formula, symmetry, system, theory, remark, result, observed
C5FeO5, "C2/c, No. 15", pressure: 3 GPa, rVV10, without LO-TO splitting, highest zone-center phonon frequency 2088 cm-1, "C5FeO5 (C2/c) at ambient pressure: highest zone-centre phonon 2116 cm⁻¹ (120 K, Raman spectroscopy)"
Al2In2Se3Te, "Pm, No. 6", -, DFT-LDA, -, computed smallest direct gap 0.729 eV, -
Fe6In2SnPb3, Imm2, at 3 GPa, r²SCAN, not the ground state, density of states within about 0.4 eV of the Fermi level 0.532 states/eV per atom; spin polarisation near the Fermi level -26.88 %; largest spin moment on one atom 2.636 μB, -
MnYCsCl6, "P-31c, No. 163", -, r²SCAN, -, net magnetic moment 0.56 μB/atom, -
C6HF2N3O6, "C2, No. 5", -, HSE06+D3, -, density 1.809 g/cm³; mean distance to the nearest neighbour 1.252 Å; lattice constant a 9.658 Å; lattice constant b 7.966 Å; lattice constant c 5.984 Å; β of the conventional cell 96.58 °, -
Cd2Ni3Pt3, "Pmmm, No. 47", FM state, GGA-PBEsol, -, density of states within about 0.2 eV of the Fermi level 0.947 states/eV per atom; spin polarisation near the Fermi level -31.84 %; largest spin moment on one atom 0.524 μB, -
FeRuSrO6, "P-31c, No. 163", -1.5% equibiaxial strain in (0001), GGA-PBEsol, doubtful, "largest spin moment on one atom 1.727 μB; mean in-plane stress, positive in tension -3.995 GPa", -
ZnNi6Mn, "P-6m2, No. 187", "ε_[1-100] = -3.6%, uniaxial", r²SCAN, -, volume 11.0 Å³/atom, -
Ti5Cr, Cmmm, +3% shear strain between [001] and [010], r²SCAN, -, density of states within about 0.2 eV of the Fermi level 1.123 states/eV per atom; energy relative to the unstrained cell 2.158 meV/atom; shear stress 1.420 GPa, -
MnSiN2, "P6_3/mmc, No. 194", -, DFT-LDA, not the ground state; doubtful: it includes the strain energy of another functional's geometry, formation energy -0.40 eV/atom, -
CsS3Cl, "R3m, No. 160", -, GGA-PBEsol, doubtful, hole mass (harmonic mean over directions) 7.543 m_e, -
CdMgTe2, "Amm2, No. 38", "ε = +3% along [010], all other strain components zero", HSE, -, computed band gap 2.07 eV, -
CrTi4CN4, "I4mm, No. 107", -, r²SCAN, -, net magnetic moment 0.25 μB/atom, -
fct PtCo, -, -0.75% equibiaxial strain in (001), WC, -, density of states within about 0.2 eV of the Fermi level 1.046 states/eV per atom; mean Fermi velocity 3.983 10⁵ m/s; spin polarisation near the Fermi level -60.88 %; largest spin moment on one atom 1.796 μB, "PtCo (P4/mmm): ordered moment 1.7 μB (for Co, on a powder)"
Al2CoRh2FeMn2, "P-4m2, No. 115", -, PET-OMat-S (machine-learned potential), -, volume 12.6 Å³/atom, -
InYBi2O6, "Pc, No. 7", -1.2% equibiaxial strain in (001), GGA-PBEsol, doubtful, hole mass (harmonic mean over directions) 2.197 m_e, -
Co8W2NbTa, "P3m1, No. 156", "ε_[1-100] = -3%, uniaxial", MS1, -, density of states within about 0.4 eV of the Fermi level 1.275 states/eV per atom, -
AlNi12P3, "P4/mmm, No. 123", pressure: 6 GPa, GGA-PBEsol, -, volume 10.1 Å³/atom, -
CsCl-type RuTi, -, "ε_[111] = -1%, uniaxial", SevenNet-l3i5 (machine-learned potential), -, "energy relative to the unstrained cell 0.750 meV/atom; uniaxial stress, positive in tension -1.639 GPa", -
Bi2ZrTi3P2, "P-3m1, No. 164", "P3m1-ordered, unlike-pair fraction 4%", r²SCAN, -, density 7.568 g/cm³; mean distance to the nearest neighbour 2.596 Å, -
PtRu5Nb4, "C2/m, No. 12", -, DFT-LDA, doubtful: it includes the strain energy of another functional's geometry, formation energy -0.27 eV/atom, -
rock-salt YN, Fm-3m, -1.5% biaxial strain in the (111) plane, HSE, -, lattice constant a 4.844 Å; density 6.015 g/cm³; mean distance to the nearest neighbour 2.422 Å; shortest distance from Y to its first shell of neighbours 2.422 Å; longest distance from Y to its first shell of neighbours 2.422 Å; strain normal to the (111) plane 0.695 %, "unstrained YN (Fm-3m): density 5.9 g/cm³; unstrained YN (NaCl type, Fm-3m): a = 4.877 Å (296 K)"
C6H8N2O2, "P2_1/c, No. 14", pressure: 4.5 GPa, HSE06+D3(BJ), -, lowest optical phonon at the zone centre (negative if imaginary) 71.54 cm⁻¹, -
Au4Cu5Sc, "C2/m, No. 12", -, SevenNet-0 (machine-learned potential), -, bulk modulus 124 GPa, -